Calculated properties

PBE+U gives SrTlVF₆ (P3̄1c) a largest atomic spin magnetic moment of 1.890 μB.
GGA-PBE predicts that SbFeNi₂O₆ (R3) (biaxial ε_∥ = +2%, (0001) plane) has a largest atomic spin magnetic moment of 1.522 μB and a mean biaxial stress (tension positive) of 6.016 GPa.
LDA (VWN) predicts that CrBr2 (C2/m) (at 6 GPa) (remark: not the ground state) has a largest atomic spin magnetic moment of 3.511 μB.
PBE+U gives RbZnVF₆ (Imma) a largest atomic spin magnetic moment of 1.900 μB.
r²SCAN predicts that MgNi₂Ti₂O₈ (Cmce) has a largest atomic spin magnetic moment of 1.030 μB.
HSEsol gives HfVO₄ (P4̄m2) a largest atomic spin magnetic moment of 1.028 μB.
Experimentally, MnS (α, Fm-3m) has an ordered moment of 5 μB (for Mn, 4.2 K). DFT-LDA gives MnS (Cmc2₁) a largest atomic spin magnetic moment of 3.591 μB.
PBE+U predicts that NaGd₃GeS₇ (P6₃) has a largest atomic spin magnetic moment of 6.860 μB.
GGA-PBE predicts that Cr₂Cl₃I₃ (Amm2) (lattice parameters set to Ti₂Cl₃I₃ values) has a largest atomic spin magnetic moment of 3.242 μB.
PBE+U gives MgGdGe2 (I41/amd) a largest atomic spin magnetic moment of 6.940 μB.
DFT-LDA predicts that FeMgO2 (C2/m) (remark: not the ground state) has a largest atomic spin magnetic moment of 3.376 μB.
HSE03 predicts that Ba₂MnHgS₄ (P4/mmm) (magnetic moments reversed on every other (001) plane) has a largest atomic spin magnetic moment of 4.213 μB.
GGA-PBE predicts that Ti₃VO₈ (C2/m) (+1.8% [010]/[100] shear strain) has a largest atomic spin magnetic moment of 0.872 μB, a ΔE vs. the undeformed cell of 1.106 meV per atom and a τ_shear of 1.947 GPa.
Measurements on PVO4 (Cmcm) find an ordered moment of 0.8 μB (for V, 2 K, neutron powder diffraction). r²SCAN gives orthorhombic PVO₄ (Cmcm) (FM) a largest atomic spin magnetic moment of 1.888 μB.
PBEsol+U predicts that La2FeAlO6 (Fm-3m) has a largest atomic spin magnetic moment of 4.272 μB.
As measured, MnS2 (Pa-3) has an ordered moment of 5 μB (for Mn, 4.2 K). HSE predicts that MnS₂ (Fd3̄m) (FM) has a largest atomic spin magnetic moment of 3.332 μB.
GGA-PBE predicts that Sc₂VCo₅B₂ (P4/mbm) has a largest atomic spin magnetic moment of 0.000 μB.
PBE+U gives CdCuCl₄ (I4̄) a largest atomic spin magnetic moment of 0.557 μB.
r²SCAN predicts that ReMoSSe3 (P3m1) (remark: doubtful) has a largest atomic spin magnetic moment of 0.699 μB.
PBE+U predicts that BiNi₇O₁₂ (Cm) has a largest atomic spin magnetic moment of 1.450 μB.
r²SCAN predicts that Ni₂InSb₃O₈ (Ama2) has a largest atomic spin magnetic moment of 1.670 μB.
r²SCAN gives La2Cu2V3O10 (I4/mmm) a largest atomic spin magnetic moment of 1.050 μB.
In the lab, FeCr2S4 (Fd-3m) shows an ordered moment of 4.2 μB (for Fe, at 4.2 K, by neutron diffraction, on a powder). GGA-PBE gives thiospinel FeCr₂S₄ (at a pressure of 10 GPa) a largest atomic spin magnetic moment of 2.584 μB.
r²SCAN gives MnCl₂ (C2/m) (biaxial ε_∥ = +2.4%, (001) plane) a largest atomic spin magnetic moment of 4.489 μB.